Calculated properties

Calculations on BiSrO₂I (space group Cmcm) with DFT (PBEsol) yield a computed direct gap Eg,dir of 3.234 eV.
With PET-OMat-S (machine-learned potential), we obtain for TiNbN₂ (space group P6̄m2) a formation energy per atom of -1.34 eV/atom.
Calculations on CdZnO2 (space group P-4m2) with DFT (LDA) yield a softest optical mode frequency at q = 0 (negative if unstable) of 91.51 cm^-1.
With BLYP, we obtain for ZrHfAl₄C₅ (space group R3m) (pressurized to 6 GPa) a DOS within ~0.4 eV of EF of 0.150 states/eV per atom.
With DFT (r2SCAN), we obtain for CuMg₄O₅ (space group R3̄m) a DOS within ~0.2 eV of EF of 0.429 states/eV per atom, a DOS spin polarization near EF of -100 % and a largest atomic spin magnetic moment of 0.663 Bohr magnetons.
Calculations on LuFe2Pb2 (space group I4/mmm) with SevenNet-0 (machine-learned potential) (remark: doubtful: it relaxed to a cell whose proportions differ from the given one's by over 8%; without LO-TO splitting) yield a highest optical phonon frequency at Γ of 229 cm^-1.
With r²SCAN+D3(BJ), we obtain for ordered AlSe₀.₇₅S₀.₂₅ (space group Cm) an average nearest-neighbor distance at the 4-coordinate Al site of 2.448 Å.
Calculations on β-BiAsO₄ with DFT (PBE) yield a V/N of 13.4 Å³ per atom. In the lab, it shows a volume of 12.58 Å³/atom (diffraction).
Calculations on NbZrSr₂O₆ (space group P4/mmm) with DFT (r2SCAN) yield a V/N of 13.7 Å³ per atom.
Calculations on ordered InP₀.₅As₀.₅ (space group P4̄m2) with DFT (PBE) yield a bulk modulus of 54 GPa.
With r²SCAN+rVV10, we obtain for PdPt₃Si₄ (space group Pm) (remark: doubtful: it includes the strain energy of another functional's geometry) a formation energy per atom of -0.66 eV/atom.
Calculations on HfSiO4 (space group Cmmm) with SevenNet-l3i5 (machine-learned potential) yield an isotropic shear modulus μ (Hill approximation) of 127.9 GPa, an aggregate Young's modulus Y (VRH) of 326.4 GPa, a VRH Poisson's ratio of 0.276, a longitudinal sound velocity vl (polycrystalline) of 7.550 km/s, a transverse acoustic velocity vT in polycrystalline form of 4.203 km/s and a Debye temperature (elastic) of 639.6 K. In the lab, HfSiO4 (I41/amd) shows a Young's modulus of 297 GPa (powder, nanoindentation).